First-principles data

[r²SCAN] Ta3V3Pt2 in Pmm2: states at the Fermi level per eV per atom of its element (Ta 5d) = 0.46, states at the Fermi level per eV per atom of its element (V 3d) = 0.99, states at the Fermi level per eV per atom of its element (Pt 5d) = 0.25
[r²SCAN] hexagonal RhZnIn₂ in P6₃/mmc, hexagonal: field gradient Vzz (Rh) = 1.74 ×10²¹ V/m², field gradient's asymmetry (Rh) = 0.00, field gradient Vzz (Zn) = 9.82 ×10²¹ V/m², field gradient's asymmetry (Zn) = 0.00, quadrupole coupling size (Zn) = 29.0 MHz, highest NQR line (Zn) = 8.69 MHz
[r²SCAN] rhombohedral RbBi(SO₄)₂ in R-3, rhombohedral: distance to the next valence band = 0.31 eV
[r²SCAN] BaY2Zn6 in P6/mmm: shear modulus = 26.2 GPa, Young's modulus = 67.9 GPa, Poisson ratio = 0.29, density = 5.96 g/cm³, hydrostatic bulk modulus = 52.7 GPa, universal anisotropy index = 0.39
[r²SCAN] trigonal La₂Zn₆In in P-3m1, trigonal: resistivity times mean free path along worst axis = 18.3 ×10⁻¹⁶ Ω m²
[r2SCAN+rVV10] Cs6VP4 in P63mc: electrons per atom (filled shells, Cs 5p) = 5.9, band centre from the Fermi level (filled shells, Cs 5p) = -9.60 eV, electrons per atom (filled shells, V 3d) = 3.8, band centre from the Fermi level (filled shells, V 3d) = -1.55 eV, electrons per atom (filled shells, P 3p) = 4.3, band centre from the Fermi level (filled shells, P 3p) = -1.26 eV
[r2SCAN+rVV10] triclinic C₇H₇IN₂O₃ in P-1, triclinic: bulk over shear modulus = 2.26, longitudinal sound speed = 3.27 km/s, transverse sound speed = 1.72 km/s, mean sound speed = 1.93 km/s, Debye temperature = 260 K, minimum lattice thermal conductivity = 0.77 W/(m K)
[r2SCAN+rVV10] rhombohedral KNaIn₂Br₆ in R3, rhombohedral: electron density of states mass = 1.7 m_e, effective density of conduction states at 300 K = 5.6e+19 per cm³, distance to the next conduction band = 2.20 eV, hole mass = 2.1 m_e, hole density of states mass = 6.0 m_e, effective density of valence states at 300 K = 3.7e+20 per cm³
[GW (G0W0@r2SCAN)] monoclinic Na₅Zr₂F₁₃ in C2/m, monoclinic: calculated least direct gap = 11.33 eV, quasiparticle weight at valence top = 0.80, quasiparticle weight at conduction bottom = 0.85, calculated band gap with spin-orbit coupling = 11.31 eV, calculated least direct gap with spin-orbit coupling = 11.33 eV
[r2SCAN+rVV10] CsRbK2I4 in P2/m: hole mass (along [101]) = 2.4 m_e, hole mass (along b) = 2.4 m_e, hole mass (along [10−1]) = 2.9 m_e
[r²SCAN] orthorhombic sodium monouranate in Cmmm, orthorhombic: electron mass (along c) = 5.5 m_e
[HSE06] monoclinic RbCuCrCl₆ in C2, monoclinic: calculated band gap = 2.86 eV
[r²SCAN] tetragonal dysprosium diselenide in P4/nmm, tetragonal: mean Bader basin volume (Dy) = 15.8 Å³, mean Bader basin volume (Se) = 26.2 Å³
[r²SCAN] rhombohedral HfPd₃ in R-3m, rhombohedral: volume = 15.8 Å³ per atom; vs experiment: HfPd3 (P63/mmc): volume = 15.57 Å³/atom (diffraction)
[r2SCAN+rVV10] Hg4TeSe2S in I-42m: volume = 29.4 Å³ per atom
[r²SCAN] trigonal RaCoIO₆ in P312, trigonal: electrons per atom (filled shells, Co 3d) = 7.2, band centre from the valence band top (filled shells, Co 3d) = -1.46 eV, electrons per atom (filled shells, I 5p) = 1.5, band centre from the valence band top (filled shells, I 5p) = -7.04 eV, electrons per atom (filled shells, O 2p) = 5.0, band centre from the valence band top (filled shells, O 2p) = -3.51 eV
[r²SCAN] orthorhombic La₂Ag₂Sn in Immm, orthorhombic: electrons per atom (filled shells, La 5d) = 2.2, band centre from the Fermi level (filled shells, La 5d) = -1.88 eV, electrons per atom (filled shells, La 4f) = 0.1, band centre from the Fermi level (filled shells, La 4f) = -1.65 eV, electrons per atom (filled shells, Ag 4d) = 9.7, band centre from the Fermi level (filled shells, Ag 4d) = -5.39 eV
[r²SCAN] SrAgP2O7 in P21/c: shear modulus = 30.4 GPa, Young's modulus = 78.6 GPa, Poisson ratio = 0.29, density = 4.18 g/cm³, hydrostatic bulk modulus = 61.4 GPa, universal anisotropy index = 0.86
[r2SCAN+U] trigonal BaUTaO₆ in P-31c, trigonal: electron density of states mass = 12 m_e, effective density of conduction states at 300 K = 1e+21 per cm³, distance to the next conduction band of its spin = 0.00 eV, distance to the conduction bottom of the other spin = 0.32 eV, hole density of states mass = 25 m_e, effective density of valence states at 300 K = 3.1e+21 per cm³
[r²SCAN] hexagonal Gd₃MnAlS₇ in P6₃, hexagonal: electron effective mass = 5.90 electron masses
[HSE06] K2AgNpCl8 in P2/m: calculated least direct gap = 1.53 eV
[r²SCAN] Ba2Mg9Al3 in C2/c: mean Bader basin volume (Ba) = 30.2 Å³, mean Bader basin volume (Mg) = 13.5 Å³, mean Bader basin volume (Al) = 54.4 Å³
[r²SCAN] monoclinic BaIrIn in C2/m, monoclinic: mean interband ε2 from 800 to 2500 nm = 25
[r²SCAN] HfTi4Ir in C2/m: magnetic moment = 0.00 μB per atom